We ran HSE06 on the (100) surface of SrCu2As2 (space group P4/nmm) (8.5 Å film) and found that its computed Eg is 0.00 eV. Measurements on bulk SrCu2As2 (I4/mmm) find a band gap of 0 eV (metallic, no gap).
We ran HSE06 on the (11-20) facet of uranium lanthanum oxide ULa2O6 (space group P-3m1) (7.8 Å thick film) and found that its computed Eg is 3.25 eV.
We ran MACE-MPA-0 (machine-learned potential) on V_Co^{0} in strontium cobalt silicide SrCoSi (space group P4/nmm) (24-atom simulation cell, with respect to the elemental phases) and found that its E_form is 1.17 eV.
We ran r²SCAN+D4 on the (10-10) facet of copper gold oxide CuAuO2 (space group P6_3/mmc) (5.2 Å thick film) and found that its density of states within about 0.2 eV of the Fermi energy is 0.387 states/eV per atom and its maximum local spin moment is 0.000 Bohr magnetons.
We ran r²SCAN+SOC on the (110) facet of YHfCu4 intermetallic (space group P4/mmm) (9.4 Å thick film) and found that its work function is 3.82 eV.
When a freestanding sheet of Cl2O2W (space group Cc) (1L) is calculated with rVV10 (remark: doubtful), the directionally averaged hole effective mass (harmonic mean) is 1.625 m0.
We ran r²SCAN+rVV10 on the (101) facet of V2Mn3Al intermetallic (space group P4/mmm) (8.2 Å thick film) (remark: doubtful) and found that its work function is 3.72 eV.
We ran PBEsol on Cd_Cu in wurtzite-derived beta-CuGaO2 (on 1 of 8 sublattice sites) and found that its computed E_LUMO − E_HOMO is 0.000 eV.
When Ga substituting for Nb in NbS (space group P3m1) (1 in 18) is calculated with r2SCAN, the density of states within about 0.4 eV of the Fermi energy is 0.589 states/eV per atom.
When the (0001) facet of Co (space group R-3m) (6.7 Å thick film) is calculated with r²SCAN+rVV10, the density of states within about 0.2 eV of the Fermi energy is 0.777 states/eV per atom and the maximum local spin moment is 2.114 Bohr magnetons.
When the (010) facet of Co2Na3O6Sb (space group C2/m) (4.5 Å thick film) is calculated with HISS (remark: doubtful: the result may owe much to the strain of another method's geometry), the conduction band minimum below the vacuum level is 1.79 eV.
When the (110) facet of rubidium sodium rhodium fluoride Rb2NaRhF6 (space group Fm-3m) (12.0 Å thick film) is calculated with HISS, the computed Eg is 5.29 eV.